Calculated properties

With rev-vdW-DF2, we obtain for PbHg2S2Se in C2 a hole effective mass (harmonic mean over directions) of 0.613 m_0.

With PBEsol, we obtain for VNbFe4 in F-43m (remark: doubtful) a calculated band gap of 0.00 eV.

Calculations on ordered AgSn0.5Si0.5Te2 in P1 (+4.5% [010] uniaxial strain, lateral dimensions fixed) with r²SCANh yield a calculated band gap of 0.70 eV.

With GAM, we obtain for MgNi2O5 in Cmcm (without spin polarization) (remark: doubtful: it includes the strain energy of another functional's geometry) a ΔE relative to the ferromagnetic (FM) start of 149.9 meV per Ni atom.

Calculations on ordered Cd0.125Mg0.875S0.75Se0.25 in P3m1 (+3% biaxial strain in (0001), no Poisson relaxation) with MS0 yield a conduction-band effective mass of 0.33 m_0.

Calculations on RuPtCoAl3 in P4mm (-1.5% biaxial strain in the (001) plane) with PET-OMat-S (machine-learned potential) yield an E_strain of 5.775 meV per atom and an average in-plane stress (σxx + σyy)/2 (tensile > 0) of -4.665 GPa.

With rev-vdW-DF2, we obtain for SbS2 in C2/m a volume of 23.4 Å^3/atom.

Calculations on beta1-K2UF6 with r²SCAN yield a net spin moment of 0.22 μB per atom.

Calculations on CoPt4Ni3Si4 in Pm (+3% isotropic strain within the (001) plane) with TASK yield a density of states within about 0.4 eV of the Fermi energy of 0.310 states/eV per atom.

With AM05, we obtain for PbZnTe2 in R-3m (at 1.5 gigapascals) a calculated band gap of 0.00 eV.

With r²SCAN+rVV10, we obtain for GeClI in Pnma (remark: doubtful) a hole effective mass (harmonic mean over directions) of 0.867 m_0.

With WC, we obtain for Sr4CaSnS6 in C2/m (remark: doubtful) a conduction-band effective mass of 0.45 m_0.

Calculations on full-Heusler Co2FeSi with LDA yield a c12 of 253.6 GPa, a c44 of 144.2 GPa, a largest local spin magnetic moment μ_spin of 2.520 μ_B, a Poisson's ratio νH in the Hill approximation of 0.414, a polycrystalline P-wave velocity of 6.239 km/s and an aggregate shear-wave velocity VS of 2.386 km/s. When Co2FeSi (Fm-3m) is measured, the ordered moment is 2.6 μB (L2_1 full Heusler, for Fe, 300 K, XMCD at L2).

Calculations on Ca3PbH2 in Cmcm with SevenNet-l3i5 (machine-learned potential) yield a volume of 22.8 Å^3/atom. When Ca3PbH2 (Cmcm) is measured, the volume is 22.45 Å³/atom (296 K, diffraction).

With r²SCAN+SOC, we obtain for SrVSb2 in R-3m a net spin moment of 0.37 μB per atom.

With PET-OMat-S (machine-learned potential), we obtain for Y2Ni2Zn in Immm a volume of 18.5 Å^3/atom.

With HSE06, we obtain for MgMnCoPt in F-43m a density of states within about 0.2 eV of the Fermi energy of 0.431 states/eV per atom, a spin polarization near the Fermi level of -33.87 %, a GH of 39.32 GPa, a Young's modulus E in the Hill approximation of 103.8 GPa, a c11 of 121.3 GPa and a c12 of 83.60 GPa.

Calculations on C18H14N2S4 in P21/c with vdW-DF-C09 yield a conduction-band effective mass of 3.19 m_0.

With SevenNet-0 (machine-learned potential), we obtain for Ca3GeO5 in I4/mcm a c44 of 47.34 GPa, a Poisson's ratio νH in the Hill approximation of 0.287, a polycrystalline P-wave velocity of 6.276 km/s, an aggregate shear-wave velocity VS of 3.433 km/s and a Debye temperature from elastic wave velocities of 481.2 K.

Calculations on Hf3Ge2 in P4/mbm (-1.2% isotropic strain within the (001) plane) with PET-OMAD-S (machine-learned potential) yield a volume of 18.1 Å^3/atom.

Calculations on CaAsS3 in R-3 (on the lattice of CaPS3) with r²SCAN+D3(BJ) yield an average nearest-neighbor distance ⟨dNN⟩ of 2.284 angstrom and an average distance from the As site to its 4 nearest neighbors of 2.218 angstrom.

With PET-OMat-S (machine-learned potential), we obtain for Rh7Cd in Fm-3m a heat of formation of 0.06 eV/atom.

Calculations on C10H12N2 in Cc (at 1 gigapascals) with HSE06+D3(BJ) yield a calculated minimum direct band gap of 3.916 eV.

Calculations on NaCa4Ta3O12 in Im-3m with r²SCAN yield a heat of formation of -3.01 eV/atom.